DFT results

With r²SCAN+U, we obtain for Cu1 F8 Mn2 Na1 (P-1) a V/N of 12.6 A^3/atom.
With r²SCAN+rVV10, we obtain for Cl2 Mo1 O1 (C2/m) (remark: the magnetic order is undecided) a magnetic moment per atom of 0.00 Bohr magnetons per atom.
Calculations on rock-salt AgBr with rev-vdW-DF2 yield a density ρ of 6.51 g/cm^3 and an energy relative to the most stable decomposition products of -31 meV/atom. As measured, AgBr (Fm-3m) has a density of 6.5 g/cm³ (298 K).
With r2SCAN meta-GGA, we obtain for K1 P1 Rh1 (P4/nmm) a shear modulus μ of 14 GPa and a Young's modulus E of 35 GPa.
Calculations on Ba1 Cu2 S4 Sn1 (Ama2) with r²SCAN+rVV10 yield a V/N of 23.0 A^3/atom.
Calculations on AgFeS2 (R3m) with r2SCAN meta-GGA yield a magnetic moment per atom of 0.00 Bohr magnetons per atom.
Calculations on Fe1 Na2 Ni1 O4 (Pc) with r²SCAN+U yield an energy relative to the most stable decomposition products of 16 meV/atom.
With r2SCAN meta-GGA, we obtain for Fe1 Re2 Si1 (Fm-3m) an enthalpy of formation of -0.10 eV atom⁻¹.
Calculations on F3 H3 O3 Y2 (P-6) with DD-r²SCANH with spin-orbit coupling yield a difference between the lowest direct and fundamental band gaps (E_dir − E_g) in DD-r2SCANH of 0.00 eV.
Calculations on Er3NiAl3Si2 (P-62m) with r2SCAN meta-GGA (remark: 4f moments left out) yield a magnetic moment per atom of 0.00 Bohr magnetons per atom.
Calculations on Be1 Si1 Ti1 (Pnma) with r2SCAN meta-GGA yield a density ρ of 3.84 g/cm^3, an energy relative to the most stable decomposition products of -41 meV/atom, an atomization energy per atom of 4.97 eV atom⁻¹ and a DOS(E_F) of 0.28 per eV per atom.
With r2SCAN meta-GGA, we obtain for Ru2SiS4 (Fd-3m) a shear modulus μ of 52 GPa and a Young's modulus E of 137 GPa.
Calculations on C1 Fe8 Ga2 (Cmmm) with r2SCAN meta-GGA yield a V/N of 11.6 A^3/atom.
Calculations on B2 Ce1 Ir1 Pt1 (Fdd2) with DFT (PBE) yield a magnetic moment per atom of 0.15 Bohr magnetons per atom.
With DFT (PBE), we obtain for Ti3Mo2Al3 (Pn-3m) a magnetic moment per atom of 0.00 Bohr magnetons per atom.
With DFT (PBE), we obtain for Au1 Ca2 Ir1 (Fm-3m) a magnetic moment per atom of 0.00 Bohr magnetons per atom.
With r²SCAN+rVV10, we obtain for Y3O3ICl2 (C2/m) a V/N of 20.8 A^3/atom.
Calculations on RbFeCl3 (C2/c) with r²SCAN+U yield a V/N of 26.3 A^3/atom.
With r2SCAN meta-GGA, we obtain for Nb1 S6 Th2 V1 (P21/c) a bulk modulus K of 93 GPa.
With r2SCAN meta-GGA, we obtain for Ni3Sn-type LaAl3 a magnetic moment per atom of 0.00 Bohr magnetons per atom.
Calculations on TiNbO4 (Cmmm) with r2SCAN meta-GGA yield a V/N of 11.2 A^3/atom.
Calculations on ThRhBi (F-43m) with DFT (PBE) yield an enthalpy of formation of -0.85 eV atom⁻¹.
Calculations on Li2 O4 Sb1 (Imma) with DFT (PBE) yield a density ρ of 4.20 g/cm^3, an energy relative to the most stable decomposition products of 170 meV/atom, an atomization energy per atom of 4.10 eV atom⁻¹ and a DOS(E_F) of 0.28 per eV per atom.
With G0W0 from r²SCAN, we obtain for O2 Rb1 Sc1 (R-3m) a theoretical smallest vertical QP gap minus fundamental QP gap (G₀W₀ without e–h interaction) of 0.42 eV.
With r2SCAN meta-GGA, we obtain for Be1 Co1 Fe2 Si2 (I4/mmm) a density ρ of 6.75 g/cm^3, an energy relative to the most stable decomposition products of 4 meV/atom, an atomization energy per atom of 4.86 eV atom⁻¹ and a DOS(E_F) of 0.41 per eV per atom.
With r2SCAN meta-GGA, we obtain for Pb2 Rb1 Rh3 (P6/mmm) a density ρ of 10.07 g/cm^3, an energy relative to the most stable decomposition products of 209 meV/atom, an atomization energy per atom of 3.75 eV atom⁻¹ and a DOS(E_F) of 0.63 per eV per atom.
With r²SCAN+U, we obtain for Cl1 Fe1 O1 (Pmmn) a degree of spin polarisation of a current flowing in the best direction of 0.0 %, a largest altermagnetic band splitting of 0.00 eV and an average altermagnetic (AM) splitting of opposite-spin bands of 0.000 eV.
With r2SCAN meta-GGA, we obtain for Ba2 O5 Tl2 (Cc) a density ρ of 7.67 g/cm^3 and an atomization energy per atom of 4.26 eV atom⁻¹.
With HSE06 hybrid DFT, we obtain for Ba1 Bi1 Hg1 Rb1 (F-43m) a theoretical band-gap energy of 1.06 eV.
With r²SCAN+U, we obtain for Ba4 Co2 O11 Sc2 (Cm) a V/N of 15.2 A^3/atom.
With DD-r²SCANH with spin-orbit coupling, we obtain for Cl5 Rb2 Sc1 (P4/mmm) a difference between the lowest direct and fundamental band gaps (E_dir − E_g) in DD-r2SCANH of 0.06 eV.
With r²SCAN+D4, we obtain for CdI2-type HfSe2 a theoretical band-gap energy of 0.85 eV. Experimentally, it has a band gap of 1.1 eV.